compound	space group	case	theory	remark	result	experiment
Ca3 Cu3 Ga6 Si1 Sn2	C2	at 3 GPa	GGA-PBEsol	-	calculated band gap 0.00 eV	-
S8 Ta1 V2 W1	P3m1	-	LDA	-	density of states within about 0.4 eV of the Fermi energy 0.513 states/eV per atom; spin polarization P close to the Fermi level -5.52 %; largest on-site spin moment 0.554 μ_B	-
layered perovskite strontium pyroniobate	Cmc21	-0.8% uniaxial strain along [001]	GGA-PBEsol	-	elastic strain energy 0.506 meV/atom; uniaxial stress (tension positive) -1.294 GPa	-
As2 Cs2 Cu1 K1 Rb2	R-3m	-	HSE06	-	formation enthalpy -0.34 eV/atom	-
NbZr2C2	Immm	-	r²SCAN+rVV10	doubtful: it includes the strain energy of another functional's geometry	formation enthalpy -0.79 eV/atom	-
hexagonal Al4SiC4	-	-1% biaxial strain in the (0001) plane	r²SCAN	-	effective mass of electrons 0.33 m0	-
C1 Co1 Er1	P42/mmc	+0.8% uniaxial strain along [100]	HSE06	-	net spin moment 1.57 μB/atom	-
Nb2 Pd1 Se6	C2/m	-1.5% biaxial strain in the (100) plane, other dimensions held	rVV10	-	density of states within about 0.2 eV of the Fermi energy 0.212 states/eV per atom; elastic strain energy 4.328 meV/atom; mean in-plane stress (negative in compression) -2.042 GPa	-
Fe1 Ni3 Y4	I4/mmm	-	HSE06	-	cell volume per atom 19.1 Å3/atom	-
Br6 Co1 Ru1	C2/m	-	rev-vdW-DF2	-	calculated band gap 0.00 eV	-
N1 O2 Sc1 Si1	Imma	on the lattice of LuSiNO2	HSE06	-	average nearest-neighbor distance 1.900 Å; average Sc-site bond length (5 nearest neighbors) 2.235 Å	-
Au4 Hf1 Sc1 Si2	Amm2	on the lattice of ScHfPt4Si2	r²SCAN+rVV10	-	density of states within about 0.2 eV of the Fermi energy 0.263 states/eV per atom	-
Cs2LiCrBr6	P-3m1	spins 120° spiral	GGA-PBEsol	-	largest on-site spin moment 2.881 μ_B; E − E(FM start) -1.333 meV per Cr atom	-
alpha′-CoFe	-	-	PET-OMat-S (machine-learned potential)	-	cell volume per atom 11.5 Å3/atom	volume 11.66 Å³/atom (diffraction)
PuSb (plutonium antimonide)	P63/mmc	-	r²SCAN	without LO-TO splitting	top zone-centre optical mode 130 cm⁻¹	-
Co2Nb3Ge4	C2/m	-	PBEsol+DMFT	-	largest paramagnetic-state d-shell local moment at long times 0.283 μ_B; highest instantaneous on-site magnetic moment of the d electrons 1.768 μ_B; quasi-particle mass in units of the bare band mass 1.374	-